1. TaNi6In (No. 123): r2SCAN+rVV10 magnetization M 0.00 μB per atom
2. lapieite (CuNiSbS3), temperature: 600, carriers: electrons, doping: 19: DFT (r2SCAN) AMSET electron mobility along the second-best axis at 600 K 8 cm² V⁻¹ s⁻¹, relative contribution of polar optical phonons to electron scattering in the pure crystal at 600 K 91 %, Fröhlich scattering rate for electrons in the pristine material at 600 K 118.2 per ps, μ_n from AMSET at 600 K and 10¹⁹ electrons/cm³ 8 cm² V⁻¹ s⁻¹, electrical conductivity σ calculated with AMSET for 10¹⁹ cm⁻³ electron doping at 600 K 12 S/cm, maximum n-type power factor along the best axis at 600 K (AMSET) 26.0 μW/(cm K²)
3. NdMg5Sb4 (No. 164): r2SCAN+rVV10 bulk modulus B_0 50 GPa
4. MgFeCrO4 (No. 74): hybrid DFT (HSE06) calculated smallest direct gap 2.67 eV
5. Ca2MnSbO6 (C2/m): r2SCAN+U bulk modulus B_0 150 GPa
6. Zn2TaN3 (No. 36), gap: HSE06, wavelength: 589, thickness: 500: an independent-particle absorption spectrum (r2SCAN, shifted to HSE06's gap) calculated offset of the absorption edge above E_g 0.20 eV, real refractive index (589 nm) 2.53, Δn at 589 nm 0.080
7. CaRhCu (Imma): DFT (r2SCAN) r2SCAN plasma frequency 3.79 eV, r2SCAN resistivity of a square wire of width 8 nm at room temperature 31.8 micro-ohm cm, phonon-limited resistivity at 77 K from the Ziman formula (r2SCAN) 5.41 micro-ohm cm, Drude relaxation time at room temperature (r2SCAN) 11.2 fs, phonon-limited temperature coefficient of resistivity α (300 K) 0.353 % per K, r2SCAN electrical resistivity anisotropy ratio (max/min) 2.01
8. Cu2CdSnTe3Se(001) (No. 8): r2SCAN+rVV10 surface energy per unit area 0.40 J/m^2
9. SrNiSn2 (No. 63): DFT (r2SCAN) crystal density 6.54 g/cm^3, formation energy ΔE_cp relative to the most competing phases -8 meV/atom, cohesive energy 3.76 eV atom⁻¹, N(E_F) 0.49 per eV per atom
10. Li4TiS4 (I-42m): DFT (r2SCAN) modulus of rigidity (G) 15 GPa, Young's modulus of elasticity 38 GPa
11. rock-salt ScAs (Fm-3m), (100) surface: DFT (r2SCAN) vacuum work function 4.34 eV
12. Sc5Zr5Ga6 (No. 38): DFT (r2SCAN) ratio of the two largest principal plasma energies (smaller/larger) 0.95, fraction of incident solar radiation absorbed by a flat surface 45 %, visible light transmission (VLT) at 10 nm film thickness 27 %, LSPR quality factor −ε′/ε″ (λ = 633 nm) 0.13, reflectance at 633 nm 56 %, reflectance contrast between polarisations at 633 nm 5 points
13. Fe5Sn(151) (No. 65): r2SCAN+rVV10 vacuum work function 4.47 eV
14. Ag5Ga (C2/m), (001) surface: DFT (r2SCAN) surface energy per unit area 0.88 J/m^2
15. Y2BiO2 (I4/mmm): r2SCAN+rVV10 volume 19.9 Å^3/atom
16. MgZn3Te4 (No. 121): AMSET without the carriers' screening of phonons (r2SCAN's bands fitted to HSE06's, with spin-orbit coupling) AMSET-calculated hole mobility μ_h at 900 K 16 cm² V⁻¹ s⁻¹, peak thermoelectric power factor (PF) for holes calculated with AMSET at 900 K 16.1 μW/(cm K²), AMSET thermopower at 900 K for 10¹⁹ cm⁻³ hole doping 439 μV/K, peak p-type ZT at 900 K with an assumed lattice thermal conductivity 0.84, hole mobility μ_h at 900 K along the second-highest-mobility axis (AMSET) 15 cm² V⁻¹ s⁻¹, 1/τ_POP (holes, pure crystal, 900 K) 162.6 per ps
17. Lu3Mg2CrS8 (R-3m), (11-23) surface: DFT (r2SCAN) (remark: may be polar) surface energy per unit area 0.84 J/m^2
18. CaMg2Bi2 (P-3m1): DD-r2SCANH with spin-orbit coupling energy by which the lowest direct gap exceeds the band gap with the DD-r2SCANH functional 0.01 eV
19. HgSn3SbAs (No. 11): r2SCAN+rVV10 modulus of rigidity (G) 21 GPa, Young's modulus of elasticity 55 GPa
20. Pr3AsSe2(105) (No. 71): DFT (r2SCAN) surface energy per unit area 0.69 J/m^2
21. Mg4CuIn3(103) (No. 123): DFT (r2SCAN) surface energy per unit area 0.64 J/m^2
22. dolomite-type SrSn(BO3)2: r2SCAN with independent particles and HSE06's gap, where absorption reaches 1 per μm (remark: by direct transitions alone, 0.55 eV above the indirect gap) photon energy at which the absorption coefficient reaches 1 μm⁻¹ 6.35 eV
23. SrMg2P2 (No. 164): hybrid DFT (HSE06) calculated smallest direct gap 2.99 eV
24. Hf2Mn3Ni (No. 166): r2SCAN+DMFT at 600 K with a fixed double counting, paramagnetic, from the conductivity under 0.5 eV effective plasma frequency ω_p from the DMFT optical spectral weight below 0.5 eV 4.29 eV
25. Y2ZrO5 (P21/c), temperature: 300: Boltzmann equation in r2SCAN r2SCAN BTE lattice thermal conductivity at room temperature, averaged over x, y and z 1.79 W m⁻¹ K⁻¹, lowest directional κ_L at room temperature (r2SCAN) 1.51 W m⁻¹ K⁻¹, r2SCAN anisotropy ratio (max/min) of the lattice thermal conductivity κ_L at room temperature 1.41, mean phonon Γ/ω (r2SCAN, 300 K) 7.3 %, ratio of coherence conductivity κ_c to total lattice thermal conductivity κ_L at room temperature (BTE with the r2SCAN functional) 45.83 %
26. Gd2Ni2In (No. 65): r2SCAN, with independent particles extinction coefficient k of the film at 365 nm 2.56, optical constant n of the film at a wavelength of 365 nm 2.17
27. TlHfTe2(0001) (No. 164): r2SCAN+rVV10 surface energy per unit area 0.38 J/m^2
28. NiSbAs (No. 198): r2SCAN+rVV10, harmonic r2SCAN frequency of the softest cell-doubling mode (imaginary shown as negative) 63 cm-1, ω_max(Γ) (r2SCAN, no LO-TO splitting) 249 cm-1, lowest zone-center optical phonon frequency from r2SCAN (imaginary modes shown as negative) 89 cm-1, phonon DOS centroid (r2SCAN) 174 cm-1, zero-point energy E_ZP from r2SCAN phonons 32.4 meV/atom, ratio of the frequencies just above and just below the lowest phonon gap in r2SCAN (1 for a gapless spectrum) 1.09
29. PdAs2 (Pa-3): PBEsol with the coupling to phonons electronic specific heat coefficient γ 1.32 mJ/(mol K²)
30. NaSc2S3 (P63/mmc): DFT (r2SCAN) crystal density 3.00 g/cm^3, formation energy ΔE_cp relative to the most competing phases 16 meV/atom, cohesive energy 5.03 eV atom⁻¹, N(E_F) 0.28 per eV per atom
31. α-SnSe: r2SCAN+rVV10 volume 27.2 Å^3/atom [observed: SnSe (Fm-3m): volume 27.27 Å³/atom (diffraction)]
32. MgZrO3 (R3c), (10-14) surface: DFT (r2SCAN) surface energy per unit area 1.75 J/m^2